First-principles data

compound; space group; case; functional; aqueous decomposition free energy ΔG_pbx at 1.23 V and pH 7 [eV/atom]; proportion of atoms other than O and H forming aqueous or gaseous species at 1.23 V and pH 7 [%]; Pilling–Bedworth ratio for the O-containing solids formed at pH 7 and 1.23 V
Sn3GeO5; #4; pH: 7; a Pourbaix diagram (r²SCAN, with tabulated energies of ions and oxides); 0.97; 25; 0.7